r2SCAN+D3 run on 1T-platinum disulphide finished: cell length a = 3.552 Å, lattice parameter c = 5.088 Å [expt.: a = 3.543, c = 5.039 Å (Cd(OH)2 type, 293 K, X-ray powder diffraction)]
revPBE run on vulcanite CuTe (space group Pmmn) (remark: it relaxed far from the starting structure) finished: cell length a = 3.289 Å, lattice parameter b = 4.077 Å, lattice parameter c = 10.433 Å [expt.: a = 3.1, b = 4.02, c = 6.86 Å (diffraction, on the paper's own axes)]
vdW-DF-cx run on L21 InTiPd2 finished: cell length a = 6.370 Å [expt.: a = 6.365 Å]
rVV10 run on SrHfO3 (space group Pnma) finished: cell length a = 5.861 Å, lattice parameter b = 8.244 Å, lattice parameter c = 5.821 Å [expt.: a = 4.069 Å (perovskite, on the paper's own axes)]
HSE06 run on orthorhombic PdS2 (space group Pbca) finished: cell length a = 5.441 Å, lattice parameter b = 5.529 Å, lattice parameter c = 8.810 Å [expt.: a = 5.46, b = 5.541, c = 7.531 Å (powder, on the paper's own axes)]
r2SCAN-L run on L12 PdAu3 (space group Pm-3m) finished: cell length a = 4.109 Å
MS2 run on Be3Mn4Si3O12S (space group P-43n) finished: cell length a = 8.253 Å [expt.: a = 8.25 Å (helvine)]
MS2 run on antifluorite dipotassium sulfide finished: cell length a = 7.384 Å [expt.: a = 7.393 Å (C1)]
AM05 run on SiS2-type beryllium dichloride (remark: it relaxed far from the starting structure) finished: cell length a = 7.970 Å, lattice parameter b = 14.562 Å, lattice parameter c = 5.219 Å [expt.: a = 5.285, b = 9.807, c = 5.227 Å (diffraction, on the paper's own axes)]
r²SCAN run on Heusler Pd2ZrAl (space group Fm-3m) finished: cell length a = 6.432 Å [expt.: a = 6.406 Å (polycrystal, powder XRD)]
revPBE+D3 run on B2 PdLu finished: cell length a = 3.385 Å [expt.: a = 3.422 Å (diffraction)]
OFR2 run on intermetallic PrNi5 (space group P6/mmm, no. 191) finished: cell length a = 4.915 Å, lattice parameter c = 3.912 Å [expt.: a = 4.94, c = 3.97 Å (D2d)]
r2SCAN0 run on EuLi2GeS4 (space group I-42m, no. 121) finished: cell length a = 6.533 Å, lattice parameter c = 7.741 Å [expt.: a = 6.545, c = 7.696 Å]
vdW-DF2 run on pyrite-type rhodium diselenide finished: cell length a = 6.330 Å [expt.: a = 5.964 Å (C2)]
HSE06+D3 run on scheelite-type hafnium germanate finished: cell length a = 4.829 Å, lattice parameter c = 10.421 Å [expt.: a = 4.849 Å (scheelite, X-ray diffraction)]
r2SCAN-L run on C14 Laves phase Fe2Nb finished: cell length a = 4.786 Å, lattice parameter c = 7.982 Å [expt.: a = 4.83, c = 7.89 Å (C14)]